Computed values

formula  space group  case  functional  remark  volume [Å³ per atom]  experimental value
GeBi2Te4  R-3m, rhombohedral  ε_biax = -3% in the (0001) plane  DFT (LDA)  -  30  unstrained GeBi2Te4 (R-3m): volume 29.61 Å³/atom (diffraction)
LaPb2TaO6 (lanthanum lead tantalum oxide)  R3, rhombohedral  R3 chemical order, 64% hetero-pairs  DFT-PBE  -  16  -
MnGeO3  R3c, rhombohedral  -  PET-OMat-S (machine-learned potential)  -  10  MnGeO3 (Pbca): volume 12.07 Å³/atom (diffraction)
Ni3ISn2N  R3m, rhombohedral  [1-100] axis strained uniaxially by -0.5%  DFT-PBEsol  -  17  -
TiNiGe2 (titanium nickel germanide)  Pmn21, orthorhombic  ε_biax = -1.5% in the (001) plane  SevenNet-l3i5 (machine-learned potential)  doubtful: it relaxed to a cell whose proportions differ from the given one's by over 8%  15  -
thortveitite-type Cd2As2O7  -  -  CHGNet 0.3.0 (machine-learned potential)  -  14  volume 13.55 Å³/atom (293 K, diffraction)
ordered Sn0.5Ge0.5  I-4m2, tetragonal  ε_biax = +2.4% in the (001) plane  DFT-PBEsol  -  29  -
In2GaSbAs2  P3m1, trigonal  -  PET-MAD-S 1.6 (machine-learned potential)  -  29  -